Computed values

WC gives ideal beta-cristobalite GaPO4 a calculated smallest direct gap of 4.029 eV. Experiment gives GaPO4 (P3121) a band gap of 7.1 eV.
DFT-PBEsol gives KB2TaO6 (space group R-3, No. 148) an elastic constant C33 of 40.11 GPa, an elastic constant C44 of 12.97 GPa and a Poisson's ratio (Hill average) of 0.236.
hybrid DFT (HSE06) predicts that MgGa2Se4 (space group P-42m, No. 111) has a calculated smallest direct gap of 2.274 eV. In the lab, MgGa2Se4 (defect chalcopyrite-like, tetragonal, I-4) shows a band gap of 2.96 eV (powder, 300 K, UV-Vis-NIR diffuse reflectance).
DFT (r2SCAN) gives Al5PAs4 (space group I-4, No. 82) a formation energy of -0.65 eV/atom.
DFT (r2SCAN) gives Cr3N (space group P6_322, No. 182) a volume of 10.0 Å³/atom.
PET-OMat-S (machine-learned potential) predicts that YNi3Al2 (space group Cmmm, No. 65) has a volume of 14.9 Å³/atom.
DFT (r2SCAN) gives SiGe5 (space group Imm2, No. 44) a volume of 22.3 Å³/atom.
rSCAN gives MgVO3 (space group Cmcm, No. 63) (remark: doubtful: it includes the strain energy of another functional's geometry) a formation energy of -2.87 eV/atom.